Simulation summary

Task: estimate the r2SCAN+rVV10 result for a cobalt substitutional on germanium in germanium diselenide (GeSe₂) [I4̄2d, No. 122] (sublattice concentration 1/10).
Answer: substitutional energy 1.39 eV

Q: What does DFT (r2SCAN) give for a neutral copper antisite on the aluminum site (5-fold site) in Al₃Zn₄CuLa₂ [P4̄m2, No. 115] (vs. pure elements, 30 atoms/cell)?
A: The formation energy E_f is 0.66 eV.

Q: What does PET-OMat-S (machine-learned potential) give for Pd₂CoHf₆ [Amm2, No. 38]?
A: The K0 is 124 GPa.

Task: estimate the hybrid DFT (HSE06) result for a cadmium substitutional on palladium (next to 3 Ni and 9 Pd) in NiPd₅ [R32, No. 155] (sublattice concentration 1/20).
Answer: electronic density of states near the Fermi level (within about 0.4 eV) 0.608 states/eV per atom, spin polarization around the Fermi energy -43.02 %, total spin magnetic moment of the cell 8.99 μ_B and maximum atom-resolved spin moment 1.566 μ_B

Experiment gives TaS2 (P63/mmc) a work function of 5.6 eV.
Task: estimate the DFT (r2SCAN) result for an ultrathin sheet of 2H-tantalum disulfide (2 layers thick).
Answer: electron work function 6.08 eV

Q: What does hybrid DFT (HSE06) give for the (112̄0) NiCo₂Ru surface [P6̄m2, No. 187] (t_film = 5.1 Å)?
A: The maximum atom-resolved spin moment is 2.174 μ_B.

Q: What does HSE06+D3 give for an ultrathin sheet of ruthenium diselenide (RuSe₂) [C2/m, No. 12] (2 layers thick)?
A: The computed direct band gap is 1.298 eV.

Q: What does DFT (PBEsol) give for the (11-20) surface of Y2NO [R-3m] (10.2 Å film)?
A: The computed Eg is 0.00 eV.

Task: estimate the r2SCAN+D4 result for a mercury substitutional on gallium (site 2 of 2) in Ga₂In₃As₄Sb [R3m, No. 160] (sublattice concentration 1/8).
Answer: computed gap between the highest occupied and lowest unoccupied levels 0.000 eV

Q: What does PET-OMAD-S (machine-learned potential) give for In₂SrBa₂As₄ [C2/m, No. 12] (remark: without LO-TO splitting)?
A: The highest optical phonon frequency at Γ is 204 cm-1.

Task: estimate the DFT (r2SCAN) result for a neutral cobalt antisite on the silver site in AgCo₄Nb [F4̄3m, No. 216] (simulation box of 24 atoms).
Answer: electronic density of states near the Fermi level (within about 0.4 eV) 0.999 states/eV per atom, spin polarization around the Fermi energy -50.70 %, total spin magnetic moment of the cell 24.97 μ_B and maximum atom-resolved spin moment 1.831 μ_B

Q: What does WC give for a thin film exposing the (110) face of PdBaS₂ (roughly 11 Å in thickness, outermost Ba sites occupied by Pb)?
A: The electron affinity (EA) is 4.14 eV.

Task: estimate the hybrid DFT (HSE06) result for NiBa₂Ge [R3m, No. 160] (remark: doubtful: it includes the strain energy of another functional's geometry).
Answer: formation energy -0.39 eV per atom

Q: What does WC give for the (100) SnAuSb₂ surface [Cmmm, No. 65] (t_film = 5.9 Å) (remark: doubtful: it includes the strain energy of another functional's geometry)?
A: The specific surface energy is 0.35 J m⁻².

Task: estimate the DFT-LDA result for a sheet of Bi2STeI2 [Pm] (3 layers).
Answer: directional harmonic mean hole mass ⟨1/mh*⟩⁻¹ 0.743 mₑ

Q: What does HLE17 give for AsTe2 [P-3m1]?
A: The computed Eg is 0.00 eV.